Computed values

[r2SCAN meta-GGA] tetragonal titanium monoaluminide (001) in I4_1/amd, 6.6 Å thick film: surface energy σ = 1.78 J/m^2
[BEEF-vdW] monoclinic VMoAs4 (010) in Cm, 8.2 Å thick film: calculated bandgap energy = 0.00 eV
[r2SCAN meta-GGA] Y2Zr2O7 in C2/m, (010) surface, 14.1 Å film: E_vac − E_VBM = 5.91 eV
[HSEsol] orthorhombic Y2InN (001) in Cmcm, 4.8 Å thick film: electronic DOS in a window of about ±0.2 eV centered on the Fermi energy = 0.372 states/eV per atom
[r2SCAN meta-GGA] Y6In2CO in Fm-3m, N substituting for O, 1 in 4: energy of substitution = 2.30 eV
[r2SCAN meta-GGA] rhombohedral YNi4GaAl2 (10-10) in R-3m, 5.8 Å thick film: surface energy σ = 1.88 J/m^2
[r2SCAN+rVV10] VSnS4 in Imma, (110) surface, 4.9 Å film: work function Φ = 5.52 eV
[HSE06 hybrid DFT] CsMo3Te3, (10-10) film, ~9 Å thick, outermost Cs replaced by Rb: calculated bandgap energy = 0.00 eV
[r2SCAN+rVV10] orthorhombic Ca2PtO4 in Pbam (remark: doubtful): hole conductivity effective mass (directional harmonic mean) = 2.056 m_0
[HSE12] cubic Ca4MgAu in F-43m, Al atom occupying a Mg lattice site, 1 in every 4 substituted: electronic DOS in a window of about ±0.4 eV centered on the Fermi energy = 0.618 states/eV per atom
[HISS] hexagonal Sc2ZnAl3 in P6_3/mmc: calculated bandgap energy = 0.00 eV
[r2SCAN+D3(BJ)] tetragonal Pt3Al in P4/mbm, Lu atom occupying a Pt lattice site (site 2 of 3), 1 in every 24 substituted: electronic DOS in a window of about ±0.4 eV centered on the Fermi energy = 0.412 states/eV per atom
[r2SCAN meta-GGA] tetragonal Ti2TaGe2 (100) in P4/mbm, 10.2 Å thick film: surface energy σ = 2.49 J/m^2
[SevenNet-0 (machine-learned potential)] tetragonal TaMo2 in I4/mmm, neutral Ta-on-Mo antisite, Ta-rich limit, 27-atom supercell: formation energy E_f = -0.53 eV
[DFT (PBEsol)] monoclinic La8P4S3 in C2/m: electronic DOS in a window of about ±0.4 eV centered on the Fermi energy = 0.583 states/eV per atom, VRH shear modulus G = 40.39 GPa, VRH Young's modulus = 102.2 GPa, isotropic Poisson ratio (VRH) = 0.266, longitudinal sound velocity vl (polycrystalline) = 4.829 km s⁻¹, polycrystalline transverse sound velocity = 2.727 km s⁻¹
[HSE06 hybrid DFT] KNa2BiBr6 in R3, Li substituting for Na (site 2 of 2), 1 in 6: a = 7.588 Å, cell length c = 20.45 Å, doped-site bond distance d_avg, averaged over the 6 nearest neighbours = 2.893 Å, relative variation of the volume per atom = -2.081 %
[rMS-RPBEl] monoclinic In3Ga2AlAs6 in Pm, neutral In-site vacancy (site 1 of 3), 24-site supercell, all Δμ = 0 relative to the elemental phases (remark: doubtful: it includes the strain energy of another functional's geometry): formation energy E_f = 2.82 eV
[r2SCAN meta-GGA] quadruple perovskite YFe4Cu3O12 in Im-3 (remark: doubtful): a = 7.281 Å; vs expt.: a = 7.308 Å (300 K, diffraction)
[DFT (PBEsol)] AgAlO2 in I-42d, (110) surface, 10.5 Å film: surface energy σ = 1.36 J/m^2
[HISS] rhombohedral PtAg2Cu3 in R3m: electronic DOS in a window of about ±0.2 eV centered on the Fermi energy = 0.247 states/eV per atom
[TM] Fr2Se, (110) film, thickness ≈ 15 Å: calculated bandgap energy = 1.15 eV
[r2SCAN+SOC] orthorhombic SiGe (110) in Fmmm, 12.7 Å thick hydrogen-passivated film: E_vac − E_CBM = 3.68 eV
[DFT-LDA] rock-salt ScSe in Fm-3m, Na substituting for Sc, 1 in 16 (remark: doubtful: it includes the strain energy of another functional's geometry): energy of substitution = 0.18 eV
[r2SCAN meta-GGA] hexagonal Zr3InN2 in P6_3/mmc, neutral N-site vacancy, 36-atom supercell: electronic DOS in a window of about ±0.4 eV centered on the Fermi energy = 0.463 states/eV per atom